Formula & Space group & Theory & ΔE_f [eV/atom] & experiment \\
\hline
Co4ThNd & Pmmm, no. 47 & r2SCAN & -0.05 & - \\
CdMgSeS & Pca21, no. 29 & r2SCAN & -1.19 & - \\
Ti2ScN2 & R-3m, no. 166 & r2SCAN & -1.70 & - \\
Hf5CN4 & R-3m & r2SCAN & -1.75 & - \\
Y4TeS2 & Cmcm, no. 63 & r2SCAN+rVV10 & -1.74 & - \\
Nb2Ti3C4 & C2/m, no. 12 & r2SCAN & -0.86 & - \\
V7PdCu16Cs8Se32 & P1, no. 1 & r2SCAN+rVV10 & -0.78 & - \\
PaGeAs & I4/mmm & r2SCAN & -0.87 & - \\
ZnCa2TeS2 & Cmc21, no. 36 & HSE06 & -1.53 & - \\
vanadium digermanide & P6222, no. 180 & r2SCAN & -0.13 & - \\
LiSnF5 & C2/c & r2SCAN & -2.82 & - \\
LuYO4 & Cm, no. 8 & r2SCAN & -3.21 & - \\
Ba3Y4O9 & R32 & r2SCAN+rVV10 & -3.52 & - \\
Rb18La5TiSb12O36 & Cm & HSE06 & -1.94 & - \\
hexagonal lanthanum chloride & - & r2SCAN & -2.79 & formation enthalpy -255.91 kcal/mol, or -2.7743 eV/atom (298 K, solution calorimetry) \\
GaAu3Ca4 & Pmm2, no. 25 & r2SCAN & -0.75 & - \\
Mg3Bi4Sb2 & P-1 & r2SCAN+rVV10 & -0.09 & - \\
bismuth triborate & C2, no. 5 & r2SCAN+rVV10 & -2.33 & - \\
chalcopyrite SnMgSb2 & - & HSEsol & -0.19 & - \\
Pd2Ba6O & C2/c, no. 15 & r2SCAN & -0.87 & - \\
Ti3GeC2 & P63/mmc, no. 194 & PBEsol & -0.93 & - \\
BiLi8Sb2 & Immm, no. 71 & r2SCAN+rVV10 & -0.65 & - \\
NiMoP2 & P63/mmc, no. 194 & r2SCAN & -0.63 & - \\
InAsSe3 & Cmc21, no. 36 & rev-vdW-DF2 & -0.31 & - \\
MnFe3O5 & Cmcm & r2SCAN+U+rVV10 & -1.70 & - \\
HfSc2S4 & Cmmm, no. 65 & r2SCAN & -2.05 & - \\
Y7Cu16NbO32 & C2 & r2SCAN+U & -1.92 & - \\
Bi2PtSr3 & Pnma, no. 62 & r2SCAN+rVV10 & -1.02 & - \\
WGdO4Cl & C2/m, no. 12 & r2SCAN+U & -2.75 & - \\
CaSr2F6 & Immm, no. 71 & r2SCAN+rVV10 & -4.27 & - \\
boron nitride & F-43m, no. 216 & r2SCAN & -1.32 & formation enthalpy -266.9 kJ/mol (powder, 298.15 K, fluorine bomb calorimetry) \\
Co3Mg2Si & P63/mmc, no. 194 & r2SCAN & -0.20 & - \\